* tetragonal selenium dioxide (P4₂/mbc), ε_[100] = -1.2%, uniaxial: GW (G0W0 from r²SCAN) strong optical absorption onset E_onset at 10 μm⁻¹ 5.785 eV, R(589 nm) 10.86 %, index of refraction n for 589 nm light 1.983, extinction coefficient k at 589 nm 0.000, index of refraction n for 193 nm light 2.889, extinction coefficient k at 193 nm 0.834; vs experiment: unstrained SeO2 (P42/mbc): refractive index = 1.76 (at 589 nm)
* orthorhombic cobalt phosphosulfide (Pmn2₁): PBEsol strong optical absorption onset E_onset at 10 μm⁻¹ 1.322 eV, R(589 nm) 48.81 %, index of refraction n for 589 nm light 5.173, extinction coefficient k at 589 nm 1.521, index of refraction n for 193 nm light 1.573, extinction coefficient k at 193 nm 2.083
* Sr3GeO (Pnma), at 6 GPa: PBEsol (remark: doubtful) strong optical absorption onset E_onset at 10 μm⁻¹ 0.588 eV, extinction coefficient k at 589 nm 1.922
* Ti3Si4C7 (R3m), at 4.5 GPa: BEEF-vdW strong optical absorption onset E_onset at 10 μm⁻¹ 1.332 eV, R(589 nm) 35.93 %, index of refraction n for 589 nm light 3.803, extinction coefficient k at 589 nm 0.820, index of refraction n for 193 nm light 2.587, extinction coefficient k at 193 nm 1.883
* Li2TlAsS4 (I-42m), +1.5% biaxial strain in the (100) plane: PBEsol strong optical absorption onset E_onset at 10 μm⁻¹ 2.624 eV, R(589 nm) 25.39 %, index of refraction n for 589 nm light 3.009, extinction coefficient k at 589 nm 0.241, index of refraction n for 193 nm light 1.683, extinction coefficient k at 193 nm 2.030
* SbSeBr (P3m1): HSEsol strong optical absorption onset E_onset at 10 μm⁻¹ 2.142 eV, R(589 nm) 34.47 %, index of refraction n for 589 nm light 3.786, extinction coefficient k at 589 nm 0.451, index of refraction n for 193 nm light 0.798, extinction coefficient k at 193 nm 1.909
* rhombohedral carbon dioxide (R-3m), pressure: 0.5 GPa: r²SCAN+D3(BJ) strong optical absorption onset E_onset at 10 μm⁻¹ 8.429 eV, R(589 nm) 4.957 %, index of refraction n for 589 nm light 1.573, extinction coefficient k at 589 nm 0.000, index of refraction n for 193 nm light 1.806, extinction coefficient k at 193 nm 0.000; vs experiment: CO2 (solid, Pa-3) at ambient pressure: refractive index = 1.41 (at 589 nm)
* trigonal rubidium sodium cobalt hydride Rb₂NaCoH₆ (P-3m1), [0001]–[1-100] shear strain: +3.6%: PBEsol strong optical absorption onset E_onset at 10 μm⁻¹ 3.803 eV, R(589 nm) 11.01 %, index of refraction n for 589 nm light 1.992, extinction coefficient k at 589 nm 0.051, index of refraction n for 193 nm light 1.323, extinction coefficient k at 193 nm 0.633
* cubic Ca₃SrPo₄ (Pm-3m), ε_biax = +1% in the (110) plane: PBEsol strong optical absorption onset E_onset at 10 μm⁻¹ 2.282 eV, R(589 nm) 32.60 %, index of refraction n for 589 nm light 3.638, extinction coefficient k at 589 nm 0.284, index of refraction n for 193 nm light 1.052, extinction coefficient k at 193 nm 2.134
* monoclinic Mg₂Hg₂S₃Te (Cm): HSE06 strong optical absorption onset E_onset at 10 μm⁻¹ 2.552 eV, R(589 nm) 21.13 %, index of refraction n for 589 nm light 2.660, extinction coefficient k at 589 nm 0.306, index of refraction n for 193 nm light 2.597, extinction coefficient k at 193 nm 1.385
* CaHF (F-43m): DSH strong optical absorption onset E_onset at 10 μm⁻¹ 8.480 eV, R(589 nm) 4.458 %, index of refraction n for 589 nm light 1.535, extinction coefficient k at 589 nm 0.000, index of refraction n for 193 nm light 1.687, extinction coefficient k at 193 nm 0.000
* trigonal yttrium(III) selenide (P-3m1), [1-100]–[0001] shear strain: +2.25%: PBEsol strong optical absorption onset E_onset at 10 μm⁻¹ 2.139 eV, R(589 nm) 33.89 %, index of refraction n for 589 nm light 3.730, extinction coefficient k at 589 nm 0.440, index of refraction n for 193 nm light 1.595, extinction coefficient k at 193 nm 2.207
* InAl3As3P (Amm2): r2SCAN strong optical absorption onset E_onset at 10 μm⁻¹ 2.856 eV, R(589 nm) 29.87 %, index of refraction n for 589 nm light 3.409, extinction coefficient k at 589 nm 0.055, index of refraction n for 193 nm light 1.452, extinction coefficient k at 193 nm 2.654
* cubic silicon tetrachloride (I-43m), pressure: 1.5 GPa: rev-vdW-DF2 strong optical absorption onset E_onset at 10 μm⁻¹ 5.937 eV, R(589 nm) 8.272 %, index of refraction n for 589 nm light 1.808, extinction coefficient k at 589 nm 0.000, index of refraction n for 193 nm light 2.375, extinction coefficient k at 193 nm 0.266
* rhombohedral calcium nickel manganese oxide Ca₃NiMnO₆ (R-3c), ε_biax = -1.2% in the (11-20) plane: r2SCAN (remark: not the ground state) strong optical absorption onset E_onset at 10 μm⁻¹ 3.288 eV, R(589 nm) 17.47 %, index of refraction n for 589 nm light 2.436, extinction coefficient k at 589 nm 0.004, index of refraction n for 193 nm light 2.014, extinction coefficient k at 193 nm 0.842
* cubic hafnium oxide (Pa-3): MVS strong optical absorption onset E_onset at 10 μm⁻¹ 5.704 eV, R(589 nm) 13.48 %, index of refraction n for 589 nm light 2.161, extinction coefficient k at 589 nm 0.000, index of refraction n for 193 nm light 3.200, extinction coefficient k at 193 nm 1.206; vs experiment: HfO2 (phase not stated): refractive index = 1.95 (infrared)
* trigonal HfSrSb₂O₈ (P-3m1): HSE12 strong optical absorption onset E_onset at 10 μm⁻¹ 5.505 eV, R(589 nm) 8.602 %, index of refraction n for 589 nm light 1.830, extinction coefficient k at 589 nm 0.000, index of refraction n for 193 nm light 2.297, extinction coefficient k at 193 nm 0.578
* rhombohedral calcium nickel fluoride CaNiF₆ (R-3), ε_biax = +1.2% in the (11-20) plane: PBEsol strong optical absorption onset E_onset at 10 μm⁻¹ 2.587 eV, R(589 nm) 10.53 %, index of refraction n for 589 nm light 1.950, extinction coefficient k at 589 nm 0.125, index of refraction n for 193 nm light 0.699, extinction coefficient k at 193 nm 0.015
* tetragonal AlInIr₂Ti₂Mg₂ (P-4m2), ε_biax = -0.5% in the (001) plane: r2SCAN strong optical absorption onset E_onset at 10 μm⁻¹ 1.494 eV, R(589 nm) 58.26 %, index of refraction n for 589 nm light 5.546, extinction coefficient k at 589 nm 3.209, index of refraction n for 193 nm light 1.530, extinction coefficient k at 193 nm 2.174
* tetragonal bismuth oxybromide: MN15 strong optical absorption onset E_onset at 10 μm⁻¹ 5.741 eV, R(589 nm) 15.32 %, index of refraction n for 589 nm light 2.286, extinction coefficient k at 589 nm 0.000, index of refraction n for 193 nm light 3.429, extinction coefficient k at 193 nm 0.895; vs experiment: BiOBr (layered BiOBr, P4/nmm): refractive index = 2.2 (nanostructure, at 1550 nm, in the basal plane, spectral ellipsometry)
* tetragonal tungsten trioxide (P4/ncc): r2SCAN strong optical absorption onset E_onset at 10 μm⁻¹ 2.294 eV, index of refraction n for 589 nm light 3.024, index of refraction n for 193 nm light 1.174, extinction coefficient k at 193 nm 1.136; vs experiment: WO3 (P21/c): refractive index = 2.3
* tetragonal potassium sodium copper carbide KNaCu₂C₄ (P4/mmm): PBEsol strong optical absorption onset E_onset at 10 μm⁻¹ 2.015 eV, R(589 nm) 23.79 %, index of refraction n for 589 nm light 2.764, extinction coefficient k at 589 nm 0.584, index of refraction n for 193 nm light 1.589, extinction coefficient k at 193 nm 0.582
* orthorhombic BAsH₅Br (Cmc2₁): MS0 strong optical absorption onset E_onset at 10 μm⁻¹ 5.625 eV, R(589 nm) 7.268 %, index of refraction n for 589 nm light 1.738, extinction coefficient k at 589 nm 0.000, index of refraction n for 193 nm light 2.194, extinction coefficient k at 193 nm 0.470
* cubic hydrogen fluoride (Fm-3m), pressure: 1.5 GPa: r²SCAN-L strong optical absorption onset E_onset at 10 μm⁻¹ 4.185 eV, R(589 nm) 13.77 %, index of refraction n for 589 nm light 2.180, extinction coefficient k at 589 nm 0.000, index of refraction n for 193 nm light 2.647, extinction coefficient k at 193 nm 1.042